Calculated properties

* ZrIrCoZn (F-43m), (110) surface, 10.8 Å film: HISS+SOC (remark: doubtful: it includes the strain energy of another functional's geometry) surface formation energy 2.33 J/m2
* orthorhombic Ti2CoNiSi2(010) slab (No. 26), 20.7 Å film: r²SCAN surface formation energy 2.75 J/m2
* HNiOCl (P63mc), (11-20) surface, 6.6 Å film: r2SCAN+rVV10 ionisation energy 6.78 eV
* orthorhombic Ba3In2Sn3 (No. 63), Cd_Sn center (9-fold site), 8.33% Cd: r²SCAN mean density of states in a window of roughly ±0.4 eV centred on E_F 0.366 states/eV per atom
* tetragonal Ru2Al3 (No. 139), vanadium dopant on a Ru site, 1 in 10: GGA-PBEsol mean density of states in a window of roughly ±0.4 eV centred on E_F 0.329 states/eV per atom, spin polarization near the Fermi level 6.61 %, total magnetization of the cell 1.057 μ_B, maximum local spin moment 0.847 μ_B
* monoclinic Ba4TeI4 (No. 12): r²SCAN bulk modulus K 15 GPa
* D022 TaPd3, Rh_Ta center, 1 in 9: optB86b-vdW mean density of states in a window of roughly ±0.4 eV centred on E_F 0.490 states/eV per atom
* tetragonal AgCuHgSnTe4 (No. 82), neutral V_Hg center, 32-atom cell, from the pure elements: PET-OMat-S+D3(BJ) (machine-learned potential) ΔE_f 0.92 eV
* TaV5W4 (P4/mmm), (101) surface, 9.0 Å film: GGA-PBEsol mean density of states in a window of roughly ±0.2 eV centred on E_F 1.051 states/eV per atom
* trigonal SrPtPdO6(11-20) slab (No. 149), 7.8 Å film: r²SCAN average nearest-neighbor distance ⟨d_NN⟩ 1.965 Å, slab thickness between the outermost nuclei 7.131 Å, shortest interatomic distance 1.825 Å
* orthorhombic elemental manganese (No. 63): HSE06 computed bandgap energy 0.00 eV; vs experiment: Mn (P4132): band gap 0 eV (a metal, no gap)
* Cd4At7Cl (P1): GGA-PBEsol hole effective mass (harmonic mean over directions) 0.422 mₑ, mixing enthalpy with respect to I-42d CdAt2 and I-42d CdCl2 4.54 meV/atom
* orthorhombic Ta7Mo (No. 47), vanadium dopant on a Ta site (site 4 of 5), 1 in 28: GGA-PBEsol substitutional energy 0.27 eV
* orthorhombic TaTi3C4 (No. 65), Sc_Ti center (site 1 of 2), 1 in 12: GGA-PBEsol unit-cell edge length a 6.152 Å, unit-cell edge length b 8.700 Å, c-axis length 3.080 Å, mean dopant-site bond length (CN = 6) 2.211 Å, ΔV_atom/V_atom 1.231 %
* rhombohedral Ni2Sn3 (No. 167): LDA (remark: without LO-TO splitting) highest-frequency Γ mode without LO–TO splitting 248 cm^-1
* tetragonal MgPd5Ag4(101) slab (No. 123), 9.3 Å film: r²SCAN average nearest-neighbor distance ⟨d_NN⟩ 2.723 Å, slab thickness between the outermost nuclei 8.651 Å, shortest interatomic distance 2.646 Å
* L12 Pt3Sn, Cd_Pt center, 1 in 24: r²SCAN substitutional energy 0.51 eV
* RuCu2Al3 (P4/mmm), neutral C interstitial, 24-atom cell: vdW-DF3-opt2 mean density of states in a window of roughly ±0.4 eV centred on E_F 0.236 states/eV per atom
* tetragonal GaAl4As5(100) slab (No. 119), 6.0 Å film: PET-OMAD-S (machine-learned potential) surface formation energy 0.78 J/m2
* rhombohedral Li2CaAg2P2(11-20) slab (No. 166), 10.6 Å film: HSE06 computed bandgap energy 0.68 eV
* cubic Pd2AgSn (No. 225), Ni_Pd center, 6.25% Ni: GGA-PBEsol mean density of states in a window of roughly ±0.4 eV centred on E_F 0.384 states/eV per atom
* monoclinic Nb4PdPt3Ge4 (No. 6): PET-OMat-S (machine-learned potential) transverse sound velocity v_t of the polycrystalline aggregate 2.421 km s⁻¹, Debye temperature (elastic) 319.6 K
* A15 Nb3Te, Ga_Nb center, 1 in 24: OFR2 (remark: doubtful: it includes the strain energy of another functional's geometry) substitutional energy 1.45 eV
* orthorhombic RbTlAu2I4(001) slab (No. 23), 4.3 Å film: optB88-vdW EA 2.38 eV